DFT results

At the r2SCAN level, orthorhombic Al4AsBi3 (Pmm2, no. 25) shows an average volume per atom of 29.6 Å^3/atom. At the r2SCAN level, hexagonal ZrTe (zirconium telluride) (P63mc, no. 186) shows an average volume per atom of 28.8 Å^3/atom. Experiment gives ZrTe (P-6m2) a volume of 23.63 Å³/atom (diffraction). According to HISS, tetragonal ordered Hf0.75Zr0.25GeSb (I4mm, no. 107) (under 2 GPa) has an average volume per atom of 20.1 Å^3/atom. According to SOGGA, Y2InN (C2/m) has an average volume per atom of 20.4 Å^3/atom. According to r²SCAN+SOC, tetragonal Ir-Zn-Al compound Ir2ZnAl (I4/mmm, no. 139) has an average volume per atom of 13.4 Å^3/atom. According to r2SCAN, hexagonal Sr3K3P2Sb (P-62m, no. 189) has an average volume per atom of 33.0 Å^3/atom. According to OFR2, monoclinic Cu2SiSe3 (Cc, no. 9) has an average volume per atom of 20.3 Å^3/atom. According to r²SCAN+D3(BJ)-ATM, Y4Se3SCl4 (Fmm2) has an average volume per atom of 28.2 Å^3/atom.